DFT results

CsPbBr3 (cesium lead bromide) (P4/mbm), -1.2% (001) biaxial strain; HSE06; theoretical direct band gap: 2.447 eV; reciprocal of the direction-averaged inverse hole effective mass: 0.235 m_e; strain-induced change in total energy: 1.388 meV per atom; average of the two in-plane principal stresses (tension taken as positive): -0.419 GPa [experiment: unstrained CsPbBr3 (Pnma): hole mass 0.26 m_e (angle-resolved photoelectron spectroscopy)]
Ga3Sc2In2N7 (I4/mmm); HSE06; theoretical direct band gap: 2.152 eV
CAl4Cl6O (R3m), external pressure of 1 GPa; r2SCAN+D3(BJ); theoretical direct band gap: 2.754 eV
Li2ZnBr2I2 (P1), +2% uniaxial strain along [010], other dimensions held; PBEsol; theoretical direct band gap: 3.382 eV
SnPb3STe3 (P3m1); WC; theoretical direct band gap: 0.550 eV
In4AlP3Bi2 (I-4m2); r2SCANh; theoretical direct band gap: 0.152 eV
Sn2MgO3 (Pmn2_1), +2% (001) biaxial strain; r2SCANh; theoretical direct band gap: 2.382 eV; median photon energy of the optical transitions: 5.158 eV
C10H4Cl2N2S (P-1), external pressure of 1.5 GPa; HSE06+D3; theoretical direct band gap: 2.174 eV
ordered Si0.375Ge0.625 (R3m), +1.5% (0001) biaxial strain; GW (G₀W₀@r2SCAN); theoretical direct band gap: 0.949 eV
BaIn2O4 (R-3m); SCAN+rVV10; theoretical direct band gap: 1.570 eV [experiment: BaIn2O4 (monoclinic, P21/c): band gap 2.8 eV (powder, diffuse reflectance)]
AlBiO3 (P-3m1); HSE06; theoretical direct band gap: 2.664 eV
C6H14F2N2O10Sn2 (P-1), external pressure of 1 GPa; sX-LDA; theoretical direct band gap: 3.611 eV; reciprocal of the direction-averaged inverse hole effective mass: 2.395 m_e
MgZnO2 (Cm), +1.6% biaxial strain in the (001) plane, other dimensions held; r²SCAN; theoretical direct band gap: 2.303 eV [experiment: MgZnO2 (alloy, P63mc): band gap 4.5 eV (film)]
Sr4PBiS (I4mm); HSEsol; theoretical direct band gap: 0.976 eV
Cd4Zn4Se7Te (Pmm2), +1.5% shear strain between [001] and [100]; r²SCAN; theoretical direct band gap: 1.107 eV
Ba2Y2O5 (P4/mmm); r²SCAN; theoretical direct band gap: 2.528 eV
urea phase IV (CH4N2O), external pressure of 0.5 GPa; rVV10; theoretical direct band gap: 5.333 eV
In6TeSe2S3 (P3m1), -1% [11-20] uniaxial strain; r²SCAN; theoretical direct band gap: 0.335 eV
Sr2LaTaO6 (C2/m), -2% (001) biaxial strain; HSE06; theoretical direct band gap: 5.380 eV; strain-induced change in total energy: 7.351 meV per atom; average of the two in-plane principal stresses (tension taken as positive): -3.716 GPa
In2Ga2P3As (R3m); LDA; theoretical direct band gap: 0.316 eV
C2N2S2Se (Pnma), +2.4% (001) biaxial strain; HISS; theoretical direct band gap: 3.915 eV; reciprocal of the direction-averaged inverse hole effective mass: 2.189 m_e
Sr2SnH8 (C2/m), +2% biaxial strain in the (001) plane, other dimensions held; HSE06; theoretical direct band gap: 3.458 eV; strain-induced change in total energy: 2.122 meV per atom; average of the two in-plane principal stresses (tension taken as positive): 1.287 GPa
ZrAs2O6F2 (P-3m1), +1.2% [0001] uniaxial strain; rev-vdW-DF2; theoretical direct band gap: 3.527 eV
Mg3Sn4GeO8 (Pm), external pressure of 4.5 GPa; r2SCAN0; theoretical direct band gap: 1.873 eV
C10H2Cl2O2S2 (P21/c), at 6 GPa; r2SCAN+D3(BJ); theoretical direct band gap: 0.347 eV
Na3AuS2 (R32), with the lattice vectors of Ag3AuS2; HSE06 (remark: doubtful: a control may not isolate what it is meant to, or may not be quite as described); theoretical direct band gap: 3.715 eV; reciprocal of the direction-averaged inverse hole effective mass: 1.420 m_e
SrPtO3 (P6_3/mmc); HSE06; theoretical direct band gap: 3.854 eV
Rb2GeClBr3 (Immm); HSE06; theoretical direct band gap: 1.724 eV; median photon energy of the optical transitions: 6.071 eV
Pb5SnSe6 (P-3m1), +3% [0001] uniaxial strain; r2SCAN+rVV10; theoretical direct band gap: 0.407 eV
Lu2ScAgO6 (P-1); r²SCAN; theoretical direct band gap: 1.362 eV
C8H6BrN3O2 (P-1), -1.2% biaxial strain in the (001) plane; HSE06+D3(BJ); theoretical direct band gap: 4.033 eV
InGa4AlN6 (Pmm2); HSE06; theoretical direct band gap: 2.591 eV; median photon energy of the optical transitions: 9.039 eV